First-principles data

Bi₂ZrCa (space group P-3m1) by r²SCAN+rVV10 → formation energy per atom -0.72 eV per atom
Co3CuGe4 (space group R3) by DFT (r2SCAN) → bulk elastic modulus 137 GPa
PbCaS₂ (space group I4₁/amd), (100) surface by r²SCAN+rVV10 → surface formation energy 0.44 J/m2
TiBe₂N₂ (space group P6₃/mmc) by DFT (r2SCAN) → mass per unit volume 4.12 g/cm3, energy relative to the most stable decomposition products 91 meV atom⁻¹, E_coh 5.67 eV per atom
Ba₂Na₂O₃ (space group R-3m) by r²SCAN+rVV10 → volume per atom 17.9 Å3/atom
WTa₃SnBi₃O₁₆ (space group P-1), (100) surface, slab: large by the study of adsorption in HSE06 (starting from r²SCAN's structures) → OH adsorption energy (HSE06) 1.55 eV
Zn₂Sr (space group Imma) by DFT (r2SCAN) → volume per atom 23.3 Å3/atom [experiment: volume 24.28 Å³/atom (diffraction)]
AlFeCa₂O₆ (space group P2₁/c) by r²SCAN+U → calculated band gap Eg 0.90 eV
Ba₃K₂O₄ (space group R-3m) by DFT (r2SCAN) → magnetization M 0.00 Bohr magnetons per atom
Al₃InN₄ (space group Pmn2₁) by DFT (r2SCAN) → magnetization M 0.00 Bohr magnetons per atom
Mg₃Sc (space group I-43m), (100) surface by DFT (r2SCAN) → WF 3.37 eV
half-Heusler SnPdHf by hybrid DFT (HSE06) → calculated direct band gap 1.77 eV, calculated band gap with SOC 0.58 eV
RbBa23Co7O36(NO4) (space group Pm) by r²SCAN+U → volume per atom 17.1 Å3/atom
Ba4Bi2Te (space group I-42d) by r²SCAN+rVV10 → bulk elastic modulus 29 GPa
Mo₃Ge₂Si₄ (space group P4/nmm) by DFT (r2SCAN) → magnetization M 0.00 Bohr magnetons per atom
Ba8Zr5W2O24 (space group Cmmm) by DFT (r2SCAN) → mass per unit volume 6.55 g/cm3, energy relative to the most stable decomposition products 47 meV atom⁻¹, E_coh 6.61 eV per atom
IrMn₃ (space group P6₃/mmc), (0001) surface by DFT (r2SCAN) → surface formation energy 1.76 J/m2
AlMgBO₄ (space group P1) by DFT (r2SCAN) → formation energy per atom -3.01 eV per atom
Zr3Ir3SiB2 (space group P-62m) by DFT (r2SCAN) → bulk elastic modulus 239 GPa
Zr₁₂LuC₈O₈ (space group R-3m) by DFT (r2SCAN) → volume per atom 13.8 Å3/atom
Al₁₀Ga₂BeZn₅O₂₄ (space group C2) by DFT (r2SCAN) → bulk elastic modulus 212 GPa
MnZnTeO₆ (space group P321) by r²SCAN+U → surface oxygen vacancy formation energy -0.51 eV
Ir₄Zr₂Li₃Te₁₂ (space group P2/m) by r²SCAN+D4 → formation energy per atom -0.65 eV per atom
LiInO2 (space group I41/amd) by an optimally tuned hybrid (PBE-based) → tuned SR EXX fraction 24.8 %, Wannier function spread (tuning orbital) 1.03 Å²
YLu₃O₆ (space group R3) by DFT (r2SCAN) → magnetization M 0.00 Bohr magnetons per atom
SnPtTe (space group Pca2₁) by the study of doping limits (r²SCAN+rVV10, against HSE06's band edges) → EF − EV at the p-type doping limit -0.39 eV, n-type doping limit below the CBM -0.82 eV
NaSbSe₂ (space group R-3m) by r²SCAN+rVV10 → ionisation energy of a hydrogen-like donor 1.1 meV, donor Bohr radius 112.8 Å, effective static dielectric constant seen by a point charge 69.3
Pt₂OsNi₉ (space group C2/m) by DFT (r2SCAN) → formation energy per atom 0.00 eV per atom
Mg₃CaO₄ (space group R-3m) by DFT (r2SCAN) → volume per atom 10.4 Å3/atom
Os₃GdNaSi₃ (space group P4/nmm) by DFT (r2SCAN) → mass per unit volume 9.83 g/cm3, energy relative to the most stable decomposition products 84 meV atom⁻¹, E_coh 5.92 eV per atom, D(EF) 0.26 per eV per atom
bixbyite In₂O₃ (space group Ia-3) by hybrid DFT (HSE06) → calculated direct band gap 2.63 eV, mass per unit volume 7.07 g/cm3, energy relative to the most stable decomposition products -533 meV atom⁻¹ [experiment: band gap 2.8 eV (cubic), density 7.18 g/cm³ (cubic, 298 K)]
Mo₉Al₁₀FeO₃₀ (space group P1) by r²SCAN+U → bulk elastic modulus 135 GPa